Computed values

compound & space group & system & method & remark & result & lab value \\
\hline
Cd4ZnS5 & I-4m2 & -0.8% biaxial strain in the (001) plane & DFT-r2SCAN & - & median energy of optical excitations 6.309 eV; strain energy 0.636 meV per atom; average of the two in-plane principal stresses (tension taken as positive) -0.438 GPa & - \\
Na3VTe4 & P-43m & on the lattice of Ag3VTe4 & DFT-PBEsol & - & reciprocal of the direction-averaged inverse hole effective mass 1.083 m0 & - \\
NOBrF4 & I4cm & at 1 GPa & rev-vdW-DF2 & - & atomic volume 14.4 Å³ per atom & - \\
V4Al & Fmmm & - & DFT-PBEsol & - & atomic volume 13.3 Å³ per atom & - \\
Cu2HgPbSe2Te2 & C2 & -2% uniaxial strain along [001] & DFT-PBEsol & - & atomic volume 27.4 Å³ per atom & - \\
CuZr & Pm-3m & - & DFT-PBEsol & - & lattice constant a 3.227 angstrom; crystal density 7.650 g/cm3; average nearest-neighbor distance ⟨dNN⟩ 2.794 angstrom & a = 3.262 Å (experimental value quoted from Pearson's handbook); CuZr (amorphous, metallic glass): density 7.33 g/cm³ \\
AlHf2NbO8 & I-4m2 & - & HLE17 & - & CBM effective mass 1.32 m0 & - \\
FePdCu2 & I-4m2 & - & HSEsol & - & magnetic moment 0.87 Bohr magnetons per atom & - \\
C4H11NO2S & Pmn2_1 & - & GW (G0W0 from HSE06) & - & calculated bandgap energy 9.37 eV & - \\
HgZn3SSe3 & Cm & +1.2% biaxial strain in the (001) plane & DFT-PBEsol & - & reciprocal of the direction-averaged inverse hole effective mass 0.164 m0; strain energy 1.660 meV per atom; average of the two in-plane principal stresses (tension taken as positive) 1.010 GPa & - \\
Tb2O2Se & I4/mmm & - & PBE0 & - & magnetic moment 2.40 Bohr magnetons per atom & - \\
VMo2Si3C6 & P3m1 & +3% uniaxial strain along [1-100] & mBEEF & - & near-Fermi-level density of states (DOS, window half-width ≈ 0.4 eV) 0.285 states/eV per atom; strain energy 9.006 meV per atom; uniaxial tensile stress (negative in compression) 8.661 GPa & - \\
RuGaCl6 & R-3 & -1.5% biaxial strain in the (0001) plane & DFT-PBEsol & - & near-Fermi-level density of states (DOS, window half-width ≈ 0.2 eV) 0.559 states/eV per atom; spin polarization near the Fermi level -57.20 %; maximum site-projected spin moment 0.610 μB; strain energy 1.997 meV per atom; average of the two in-plane principal stresses (tension taken as positive) -1.092 GPa & - \\
Mn2FePtNi2 & P3m1 & - & DFT-PBEsol & - & ΔHf 0.02 eV per atom & - \\
Ag2In4BiSbTe4 & C222 & - & PBE0 & - & atomic volume 34.9 Å³ per atom & - \\
TiNb3S4Se4 & P3m1 & at 6 GPa & DFT (LDA) & - & near-Fermi-level density of states (DOS, window half-width ≈ 0.4 eV) 0.619 states/eV per atom; maximum site-projected spin moment 0.000 μB & - \\
MgCd6Te7 & R3m & - & vdW-DF2 & - & calculated bandgap energy 0.66 eV & - \\
C6Cl4Te6Ru2 & C2/m & at 2 GPa & DFT (LDA) & - & reciprocal of the direction-averaged inverse hole effective mass 1.007 m0 & - \\
ZrW2NbC4 & C2/m & - & SevenNet-0 (machine-learned potential) & - & atomic volume 11.3 Å³ per atom & - \\
Mo4SeTe7 & P3m1 & - & DFT (LDA) & - & CBM effective mass 0.48 m0 & - \\
C6H6N4O2 & P-1 & -2% biaxial strain in the (100) plane & r2SCAN+D3(BJ) & - & lattice constant a 5.073 angstrom; unit cell dimension b 6.885 angstrom; lattice constant c 9.722 angstrom; crystal density 1.748 g/cm3; average nearest-neighbor distance ⟨dNN⟩ 1.151 angstrom; shortest center-to-vertex distance in the N coordination polyhedron 1.013 angstrom & C6H6N4O2 (P-1): a = 5.025, b = 7.098, c = 10.12 Å (single crystal, 153 K, single-crystal diffraction, on the paper's own axes) \\
NbSbO5 & P4/nmm & - & DFT-PBEsol & - & atomic volume 14.1 Å³ per atom & - \\
Fe2CrCSn & P4/mmm & +2% biaxial strain in the (001) plane & DFT-r2SCAN & - & near-Fermi-level density of states (DOS, window half-width ≈ 0.2 eV) 0.689 states/eV per atom; spin polarization near the Fermi level -18.20 %; maximum site-projected spin moment 2.329 μB & - \\
Si9C7 & P3m1 & at 2 GPa & DFT-HSE06 & - & calculated bandgap energy 0.00 eV & - \\
Sn3Pb & I-42d & - & HSE12+SOC & - & calculated bandgap energy 0.00 eV & - \\
MnFe6Co & P4/mmm & - & DFT-PBEsol & - & near-Fermi-level density of states (DOS, window half-width ≈ 0.2 eV) 1.010 states/eV per atom; spin polarization near the Fermi level 33.25 %; maximum site-projected spin moment 2.266 μB & - \\
C2H4N2NiO4 & P2_1/c & - & rVV10 & not the ground state; without LO-TO splitting & maximum zone-center phonon frequency (no LO-TO splitting) 3463 cm^-1 & - \\
HfAu4 & I4/mmm & - & DFT-HSE06 & - & near-Fermi-level density of states (DOS, window half-width ≈ 0.2 eV) 0.282 states/eV per atom & - \\
Ga2Al6N4Sb3As & Cm & +4.5% uniaxial strain along [010], other dimensions held & DFT-PBEsol & doubtful & strain energy 10.81 meV per atom & - \\
TaNbPd & P4/nmm & - & PET-OMat-S (machine-learned potential) & - & C44 49.95 GPa; νH 0.369; longitudinal acoustic velocity (polycrystalline average) 4.511 km/s; transverse acoustic velocity vT in polycrystalline form 2.053 km/s; Debye characteristic temperature from elastic data 266.7 K & - \\
ZrHf4Co & P4/mmm & - & DFT-r2SCAN & - & atomic volume 20.1 Å³ per atom & - \\
CrVO4 & Cmmm & - & DFT-r2SCAN & doubtful & magnetic moment 0.50 Bohr magnetons per atom & - \\